First-principles data

Q: What does r²SCAN give for Ba24In15SbP32 [P1]?
A: The bulk modulus is 43 GPa.

Task: estimate the r²SCAN result for hexagonal F$_3$RbZn.
Answer: bulk modulus 68 GPa

Q: What does r²SCAN give for CsLa2Te3 [P-3m1]?
A: The bulk modulus is 33 GPa.

Q: What does r²SCAN give for SrGdAlO4 [Cmcm]?
A: The bulk modulus is 163 GPa.

Task: estimate the r²SCAN result for ZnBeSe$_2$ (zinc beryllium selenide) [Pmc2$_1$, #26].
Answer: bulk modulus 71 GPa

Task: estimate the r²SCAN result for CaBi$_2$O$_6$ (calcium bismuth oxide) [P$\bar{3}$1m, #162].
Answer: bulk modulus 91 GPa

Task: estimate the r²SCAN result for Ge$_2$O$_9$Sb$_2$ [C2/c, #15].
Answer: bulk modulus 183 GPa

Task: estimate the r²SCAN result for KNNb$_4$O$_4$ [P4/mmm, #123].
Answer: bulk modulus 117 GPa

Q: What does r2SCAN+rVV10 give for MgNiCu$_2$Sb$_2$ (magnesium nickel copper antimonide) [I2$_1$2$_1$2$_1$, #24]?
A: The bulk modulus is 98 GPa.

Task: estimate the r2SCAN+rVV10 result for Mg3VS4 [R-3m].
Answer: bulk modulus 85 GPa

Q: What does r2SCAN+rVV10 give for orthorhombic Ag$_2$CdGeSe$_4$?
A: The bulk modulus is 52 GPa.

Q: What does r²SCAN give for SrLaAlO4 [Cmcm]?
A: The bulk modulus is 159 GPa.

Task: estimate the r²SCAN result for NiCoTe$_4$ (nickel cobalt telluride) [P2/m, #10].
Answer: bulk modulus 62 GPa

Task: estimate the r2SCAN+U result for Ni$_4$FeO$_5$ (nickel iron oxide) [I4/m, #87].
Answer: bulk modulus 205 GPa

Task: estimate the r2SCAN+rVV10 result for ζ-Nb$_2$O$_5$.
Answer: bulk modulus 125 GPa

Q: What does r²SCAN give for La$_2$GaN$_3$ (lanthanum gallium nitride) [C2/c, #15]?
A: The bulk modulus is 132 GPa.

Task: estimate the r²SCAN result for Nb2C [Pnma].
Answer: bulk modulus 238 GPa

Task: estimate the r²SCAN result for As$_7$Ga$_8$P [F$\bar{4}$3m, #216].
Answer: bulk modulus 74 GPa

Task: estimate the r²SCAN result for CDy2F2 [P-3m1].
Answer: bulk modulus 131 GPa

Q: What does r2SCAN+rVV10 give for Bi$_4$Sb$_3$Te [Pm, #6]?
A: The bulk modulus is 39 GPa.

Q: What does r²SCAN give for Li$_8$Ag$_{31}$AuF$_{40}$ (lithium silver gold fluoride) [P1, #1]?
A: The bulk modulus is 60 GPa.

Q: What does r2SCAN+rVV10 give for 1T-HfSe2 [P-3m1]?
A: The bulk modulus is 35 GPa.

Task: estimate the r²SCAN result for Ca4MgPt3 [I4/mcm].
Answer: bulk modulus 64 GPa

Q: What does r²SCAN give for GeSc$_2$SeSi$_2$Zr$_2$ [Cmcm, #63]?
A: The bulk modulus is 112 GPa.

Q: What does r²SCAN give for Ag$_2$AlTe$_3$ (silver aluminum telluride) [Cc, #9]?
A: The bulk modulus is 46 GPa.

Q: What does r²SCAN give for MgMn4N5 [I4/m]?
A: The bulk modulus is 218 GPa.

Task: estimate the GGA-PBEsol result for L10 PtZn.
Answer: bulk modulus 205 GPa

Q: What does r²SCAN give for Ni3Ga3Ge2 [R-3m]?
A: The bulk modulus is 129 GPa.

Task: estimate the r²SCAN result for GeNdO$_6$ScSr [Pc, #7].
Answer: bulk modulus 180 GPa

Task: estimate the r2SCAN+rVV10 result for In$_4$Mg$_4$SiTe$_{12}$ [I$\bar{4}$, #82].
Answer: bulk modulus 29 GPa

Task: estimate the r²SCAN result for Ru5Si [P-62m].
Answer: bulk modulus 310 GPa

Task: estimate the r2SCAN+rVV10 result for orthorhombic MgSiN2 [Pna21].
Answer: bulk modulus 188 GPa
Measurements on it find a bulk modulus of 184 GPa (powder).